LiNbO3-type ZnSnO3 (+1.5% uniaxial strain along [1-100]) was studied in DFT (LDA), where its volume equals 11.1 Å³/atom.
Within RPA@r²SCAN, rhombohedral HfTeHBr (space group R3m, No. 160) is found to have a formation energy of -1.02 eV/atom.
Within DFT (r2SCAN), TiPt8 (space group I4/mmm) is found to have a formation energy of -0.49 eV/atom.
tetragonal AlBN2 (space group P-4m2, No. 115) (at 5 GPa) was studied in DFT-PBEsol (remark: without LO-TO splitting), where its highest zone-center phonon frequency equals 1080 cm-1.
Ca2PdAu (space group Fm-3m) (-1% biaxial strain in the (110) plane) was studied in DFT (r2SCAN), where its lowest optical phonon at the zone centre (negative if imaginary) equals 53.40 cm⁻¹.
hexagonal Ti6ZnSb2 (space group P-62m, No. 189) was studied in DFT (r2SCAN), where its formation energy equals -0.43 eV/atom.
orthorhombic Co4Al2InGe (space group Pmmm, No. 47) was studied in PBEsol+SOC, where its density of states within about 0.4 eV of the Fermi level equals 0.571 states/eV per atom, its largest spin moment on one atom equals 0.597 μB and its largest orbital moment on one atom, in size equals 0.036 μB.
Zr2TiAu (space group P4/mmm) (+0.8% biaxial strain in the (100) plane) was studied in DFT-PBEsol, where its lowest optical phonon at the zone centre (negative if imaginary) equals 89.17 cm⁻¹.
Within SCAN, GeSiO4 (space group P2221) (on the lattice of SnSiO4) is found to have a calculated smallest direct gap of 4.333 eV.
Within DFT (r2SCAN), Ba3Ca3Bi2SbH3 (space group R32) (at 4 GPa) is found to have a volume of 26.4 Å³/atom.
In experiments on CS14 (R-3m) at ambient pressure, the volume is 25.30 Å³/atom (diffraction). Within DFT (LDA), rhombohedral CS14 (space group R-3m, No. 166) (at 4.5 GPa) is found to have a volume of 19.1 Å³/atom.
tetragonal YNi2B2C (space group I4/mmm, No. 139) (+2.4% biaxial strain in the (100) plane) was studied in DFT-PBEsol, where its volume equals 10.8 Å³/atom.
Within PET-OMAD-S (machine-learned potential), trigonal Pt3Cd2Cu (space group P-3m1, No. 164) is found to have a shear modulus (Hill average) of 49.76 GPa, a Young's modulus (Hill average) of 136.2 GPa, an elastic constant C11 of 239.2 GPa, an elastic constant C12 of 116.8 GPa, an elastic constant C13 of 145.9 GPa and an elastic constant C33 of 273.3 GPa.
anti-CdI2-type Ti2O (space group P-3m1) was studied in DFT (LDA), where its lowest optical phonon at the zone centre (negative if imaginary) equals 162.5 cm⁻¹.
Within DFT-PBEsol, orthorhombic TaNb2Sb3 (space group Imm2, No. 44) (at 6 GPa) (remark: without LO-TO splitting) is found to have a highest zone-center phonon frequency of 264 cm-1.
Within B3LYP, orthorhombic In2BiSbS6 (space group Pmn21, No. 31) is found to have a calculated band gap of 2.47 eV.
Experiment gives RbMoF6 (R-3) a = 7.63 Å (powder X-ray diffraction). Within DFT (r2SCAN), rhombohedral RbMoF6 (space group R-3, No. 148) is found to have a density of 3.841 g/cm³, a mean distance to the nearest neighbour of 2.020 Å, a lattice constant a of 7.631 Å, a lattice constant c of 7.597 Å and a mean distance from the Mo site to its 6 nearest neighbours of 1.888 Å.
InTe-II was studied in SevenNet-l3i5 (machine-learned potential) (remark: without LO-TO splitting), where its highest zone-center phonon frequency equals 87 cm-1.
tetragonal Mn2As (space group P4/nmm, No. 129) (+3% uniaxial strain along [100]) was studied in hybrid DFT (HSE06), where its net magnetic moment equals 2.95 μB/atom.
Within PET-OMAD-S (machine-learned potential), InAl2N3 (space group Cmc21) is found to have a shear modulus (Hill average) of 90.91 GPa, a Young's modulus (Hill average) of 232.1 GPa, a Poisson's ratio (Hill average) of 0.276, a Vickers hardness (empirical estimate) of 13.73 GPa, a longitudinal speed of sound in a polycrystal of 7.747 km/s and a transverse speed of sound in a polycrystal of 4.306 km/s.
orthorhombic HgZn3S2Se2 (space group Cmm2, No. 35) was studied in HISS, where its mean electron effective mass equals 0.15 m_e.
Within DFT (r2SCAN), rhombohedral Bi2SSe2 (space group R-3m, No. 166) is found to have a calculated band gap of 0.69 eV.
Within hybrid DFT (HSE06), rhombohedral Na2ZnGeCl6 (space group R3, No. 146) is found to have a volume of 27.1 Å³/atom.
MgCdZnO3 (space group Cm) was studied in hybrid DFT (HSE06), where its formation energy equals -1.74 eV/atom.
In the lab, unstrained BaCu2GeS4 (P3121) shows a = 6.209 Å (single crystal, 296 K, single-crystal X-ray diffraction). In the lab, unstrained BaCu2GeS4 (trigonal) shows a density of 4.473 g/cm³ (from lattice parameters, X-ray). Within DFT (r2SCAN), trigonal BaCu2GeS4 (space group P3121, No. 152) (-0.8% biaxial strain in the (0001) plane) is found to have a lattice constant a of 6.177 Å, a lattice constant c of 15.56 Å, a density of 4.510 g/cm³, a mean distance to the nearest neighbour of 2.370 Å, a shortest distance from Ba to its first shell of neighbours of 3.156 Å and a longest distance from Ba to its first shell of neighbours of 3.985 Å.
As measured, BaAl2B2O7 (R32) has an electronic permittivity of 2.46 (in the basal plane, square of the refractive index at the longest measured wavelength). rhombohedral BaAl2B2O7 (space group R32, No. 155) was studied in DFT (r2SCAN), where its mean electronic relative permittivity equals 2.404, its long-wavelength refractive index (mean over directions) equals 1.551 and its birefringence (extraordinary less ordinary index) equals -0.077.
tetragonal MnPd5P (space group P4/mmm, No. 123) was studied in AM05 (remark: doubtful: it includes the strain energy of another functional's geometry), where its formation energy equals -0.44 eV/atom.
trigonal TiTaGaC (space group P-3m1, No. 164) (-1.5% biaxial strain in the (0001) plane) was studied in MACE-MPA-0 (machine-learned potential), where its energy relative to the unstrained cell equals 6.885 meV/atom and its mean in-plane stress, positive in tension equals -5.339 GPa.
Within BLYP+D3, trigonal SrInP (space group P3m1, No. 156) is found to have a mean electron effective mass of 0.25 m_e.
Within MVS, K3Ta2AsO9 (space group P-3m1) is found to have a mean electron effective mass of 0.71 m_e.
trigonal VSnS3Te (space group P3m1, No. 156) was studied in r²SCAN+D3(BJ) (remark: without LO-TO splitting), where its highest zone-center phonon frequency equals 344 cm-1.
rhombohedral Hg4Cd3Se2Te5 (space group R3m, No. 160) was studied in BEEF-vdW (remark: without LO-TO splitting), where its highest zone-center phonon frequency equals 165 cm-1.